Computed values

r2SCAN+U predicts that Li₁₃Co₆FeO₂₀ in Cm, monoclinic has a mean atomic volume of 8 Å3/atom.
HSE06 predicts that TlCuAu₂S₂ in P3̄1m, trigonal has a formation enthalpy of -0.3 eV/atom.
r2SCAN predicts that Pm₂O₃ in R3̄c, rhombohedral (remark: 4f moments left out) has a magnetization M of 0.0 μB per atom.
HSE06 gives Li₆AlMoO₇F in F4̄3m, cubic a calculated direct band gap of 1.34 eV.
r2SCAN predicts that TlGaO₂ in P2₁2₁2₁, orthorhombic has a mean atomic volume of 16 Å3/atom.
HSE06 predicts that Rb₂Na₄(O₂)₃ in P6̄m2, hexagonal has a formation enthalpy of -1.0 eV/atom.
r2SCAN+U fit to orders predicts that Sr₂CoRuO₆ in Cmc2₁, orthorhombic (transition: Néel) has a mean-field T_N from exchange constants fitted to magnetic orderings of 107 K and a Curie-Weiss temperature from energy mapping of 5 K.
r2SCAN gives ErCuSi in P63/mmc a mean atomic volume of 18 Å3/atom. Measurements on it find a volume of 17.96 Å³/atom (diffraction).